formula	symmetry	case	functional	remark	result	lab value
In2S2Se	R-3m	-	rVV10	without LO-TO splitting	highest optical phonon frequency at Γ 265 cm⁻¹	-
CsLiPdH2	I4mm	-	PET-MAD-S 1.6 (machine-learned potential)	without LO-TO splitting	highest optical phonon frequency at Γ 1824 cm⁻¹	-
monoclinic chlorine (Cl)	#14	at 3 GPa	rVV10	-	cell volume per atom 22.6 Å^3/atom	Cl (Cmce) at ambient pressure: volume 29.05 Å³/atom (diffraction)
rhombohedral thallium bismuth telluride (TlBiTe2)	#160	-	BEEF-vdW	without LO-TO splitting	highest optical phonon frequency at Γ 111 cm⁻¹	-
rhombohedral MgCd3S2Se2	#160	-1% biaxial strain in the (0001) plane	HSE06 hybrid DFT	-	cell volume per atom 20.7 Å^3/atom	-
tetragonal Cu2In	#139	-	MACE-MPA-0 (machine-learned potential)	-	cell volume per atom 15.3 Å^3/atom	-
monoclinic Cs2SnCl4Br2	#12	-	r2SCAN meta-GGA	without LO-TO splitting	highest optical phonon frequency at Γ 284 cm⁻¹	-
rhombohedral Ti2Si5C7	#160	-	HSE06 hybrid DFT	-	calculated energy band gap 1.76 eV	-